Within rev-vdW-DF2, AlB3N4 (space group No. 187) is found to have a calculated bandgap of 2.37 eV.
Within PBE+D4, ordered Hg0.5Zn0.5Se0.25S0.25Te0.5 (space group No. 156) (uniaxial [0001] strain of +3%) is found to have a calculated bandgap of 0.00 eV.
Within rSCAN, zinc-blende aluminium phosphide (cell parameters taken from GaP) is found to have a calculated bandgap of 1.93 eV. Experiment gives unstrained AlP (zinc blende, F-43m) a band gap of 2.43 eV (298 K).
CsCl-type RbI (space group Pm-3m) (on the lattice of KI) was studied in DFT-PBEsol, where its calculated bandgap equals 3.67 eV. Experimentally, unstrained RbI (rocksalt, Fm-3m) has a band gap of 6.1 eV.
Al3Ga3N4As2 (space group Amm2) (at 5 GPa) was studied in DFT-PBEsol, where its calculated bandgap equals 0.00 eV.
marcasite-type RuAs2 (space group Pnnm) was studied in GW (G0W0 from PBEsol), where its calculated bandgap equals 0.78 eV. When RuAs2 (Pnnm) is measured, the band gap is 0.8 eV.
Within TPSS, ordered Si0.5Sn0.5 (space group No. 186) (biaxially strained by +1% in the (0001) plane, cell otherwise fixed) (remark: doubtful: so small a gap may close between the k-points) is found to have a calculated bandgap of 0.07 eV.
Within DFT-PBEsol, La2O3 (space group P6/mmm) is found to have a calculated bandgap of 1.38 eV. Experiment gives La2O3 (P-3m1) a band gap of 6.0 eV.
Within DFT-PBEsol, HfZr3O8 (space group P-4m2) (-0.8% uniaxial strain along [001]) is found to have a calculated bandgap of 3.99 eV.
AlN (space group F-43m) was studied in DFT-HSE06, where its calculated bandgap equals 4.62 eV. Experimentally, it has a band gap of 5.4 eV (zincblende, 0 K).
Pd5CdSe (space group No. 123) was studied in DFT-PBEsol, where its calculated bandgap equals 0.00 eV.
ordered Cs0.5K0.5PbBr3 (space group No. 123) was studied in DFT-r2SCAN, where its calculated bandgap equals 1.93 eV.
W5Ge3 (space group P63/mcm) was studied in RPBE, where its calculated bandgap equals 0.00 eV.
A sheet of GeS2 (-1.5% uniaxial strain in its plane, at right angles to a shortest lattice vector) was studied in vdW-DF-cx, where its calculated bandgap equals 1.36 eV.
Within HSE06@PBE, Sr3Hf2ZrO9 (space group No. 123) (under biaxial strain of -1.5% in the (001) plane) is found to have a calculated bandgap of 5.40 eV.
Within DFT-PBE, WTeSO9 (space group P3m1) is found to have a calculated bandgap of 0.00 eV.
Within DFT-PBEsol, V2WMo2C5 (space group No. 166) (cell parameters taken from V2WNb2C5) is found to have a calculated bandgap of 0.00 eV.
ordered In0.5Al0.5P0.5As0.5 (space group No. 25) (under +3% shear between [100] and [001]) was studied in rSCAN, where its calculated bandgap equals 1.39 eV.
Na2H2OSe (space group No. 6) (at 8 GPa) was studied in DFT-PBE, where its calculated bandgap equals 2.45 eV.
Within HSE06@PBE, W2MoO9 (space group No. 65) (uniaxial [010] strain of -1.5%) is found to have a calculated bandgap of 1.87 eV.
Within HSE06@PBE, YGaAl2N4 (space group P-42m) is found to have a calculated bandgap of 3.06 eV.
RhPb (space group No. 194) was studied in DFT-PBE, where its calculated bandgap equals 0.00 eV.
ordered W0.75Mo0.25O3 (space group No. 107) (at 2 GPa) was studied in GLLB-SC, where its calculated bandgap equals 1.82 eV.
antiperovskite Fe3GaC (spin-restricted) was studied in DFT-PBE, where its calculated bandgap equals 0.00 eV.
Within DFT-r2SCAN, rutile hafnium dioxide (space group No. 136) is found to have a calculated bandgap of 4.55 eV. As measured, HfO2 (monoclinic, P21/c) has a band gap of 5.8 eV.
NaLaHf2O6 (space group No. 123) was studied in HSE06@PBE, where its calculated bandgap equals 5.38 eV.
InCu3O2 (space group No. 51) (at 4 GPa) was studied in DFT-r2SCAN, where its calculated bandgap equals 0.00 eV.
Within DFT (LDA), CoPdGeSi (space group No. 31) (cell parameters taken from CoNiGeSi) is found to have a calculated bandgap of 0.00 eV.
Within DFT-r2SCAN, Sn4SiGe3 (space group P3m1) (+3% biaxial strain in the (0001) plane) is found to have a calculated bandgap of 0.00 eV.
Within r²SCAN+rVV10, hexagonal diamond elemental silicon is found to have a calculated bandgap of 0.57 eV. In the lab, Si (P63/mmc) shows a band gap of 1.2 eV (4-layer polytype, optical transmission).
Within DFT-HSE06, KCO2 (space group No. 55) is found to have a calculated bandgap of 4.47 eV.
Within GW (G0W0 from PBE), hawleyite (cadmium(II) sulfide) is found to have a calculated bandgap of 1.87 eV. When it is measured, the band gap is 2.5 eV (β, zincblende).